{"formula": "Mg2Zn4Se4TeS", "sg": "#8", "xc": "M06-SX", "calculated smallest direct gap [eV]": 2.722, "hole conductivity effective mass (directional harmonic mean) [m0]": 0.373}
{"formula": "CsTaSb2O8", "sg": "C2/m", "case": "on the lattice of CsTaAs2O8", "xc": "HSE06 hybrid DFT", "calculated smallest direct gap [eV]": 4.478}
{"formula": "Y3NbO7", "sg": "#62", "xc": "DFT (PBEsol)", "calculated smallest direct gap [eV]": 3.065}
{"formula": "BaSr2AlO4F", "sg": "#140", "case": "-0.8% biaxial strain in the (110) plane", "xc": "DD-PBE0", "calculated smallest direct gap [eV]": 7.460}
{"formula": "ordered KLi2Sb0.5As0.5", "sg": "#25", "case": "+2.25% biaxial strain in the (001) plane", "xc": "HSE06 hybrid DFT", "calculated smallest direct gap [eV]": 1.352, "median photon energy hν for optical transitions [eV]": 4.205, "energy difference ΔE with respect to the unstrained lattice [meV/atom]": 3.668, "mean biaxial stress (tension positive) [GPa]": 1.062}
{"formula": "C6Br3F3", "sg": "C2/c", "xc": "DFT-LDA", "calculated smallest direct gap [eV]": 2.632}
{"formula": "Te (tellurium)", "sg": "#152", "xc": "r2SCAN meta-GGA", "calculated smallest direct gap [eV]": 0.532, "expt.": "band gap 0.33 eV"}
{"formula": "La5KS8", "sg": "#82", "xc": "M05-2X", "calculated smallest direct gap [eV]": 5.145}